Simulation summary

We ran HSE06 on As₄GeHg₂Si [Aem2] and found that its calculated VBM–CBM gap is 0.00 eV.
We ran PET-OMAD-S (machine-learned potential) on N₂NbSc [P3̄m1] and found that its Hill shear modulus is 148.3 GPa, its isotropic Young's modulus in the Voigt–Reuss–Hill (VRH) scheme is 370.3 GPa, its highest Γ-point phonon frequency of the simulation cell is 661.7 cm^-1, its total energy with respect to the P63/mmc-ordered phase is 166.0 meV per atom, its ν (Hill average) is 0.249 and its polycrystalline longitudinal sound velocity is 8.304 km s⁻¹.
We ran SCAN on FrHgLiSe₂ [I4̄m2] and found that its CBM effective mass is 0.14 m0.
When Ti3Nb2C4 [C2/m] (-2.4% biaxial strain in the (010) plane) is calculated with WC, the density of states N(E) averaged over approximately EF ± 0.2 eV is 0.351 states/eV per atom.
We ran PET-OMat-S (machine-learned potential) on CoNi₅ [C2/m] (+2% isotropic strain within the (001) plane) and found that its elastic strain energy is 10.54 meV per atom and its average in-plane normal stress (+ tensile, − compressive) is 7.506 GPa.
When UCo2Si2 [Fmmm] (+1% biaxial strain in the (001) plane) is calculated with MACE-MPA-0 (machine-learned potential), the average volume per atom is 14.7 A^3/atom.
When Ba₂CuPd₃Zn₄ [C222] (+1% axial strain in the [100] direction) is calculated with r²SCAN, the a-axis lattice constant is 6.667 Å, the lattice constant b is 10.10 Å, the cell length c is 6.216 Å, the ρ is 7.295 g cm⁻³, the avg. NN distance rNN is 2.707 Å and the smallest first-neighbour distance of palladium is 2.545 Å.
We ran OFR2 on NiRhPdGa [F-43m] and found that its E_f is -0.35 eV per atom.
We ran MACE-MPA-0 (machine-learned potential) on AgAuK₂Se₂ [P6̄m2] and found that its E_f is -0.69 eV per atom.
When Fe₂O₇P₂ [P2₁/c] is calculated with HISS, the highest spin magnetic moment among all atomic sites is 3.629 μB.
When Al₅As₃NP [R3m] (pressure: 1.5 GPa) is calculated with PBEsol, the calculated VBM–CBM gap is 0.00 eV.
When AlGa2N3 [Cmc21] (-1.5% uniaxial strain along [001]) is calculated with HSE06@PBE, the calculated VBM–CBM gap is 4.03 eV. Measurements on AlGa2N3 (alloy, P63mc) find a band gap of 4.09 eV (film, photoluminescence peak).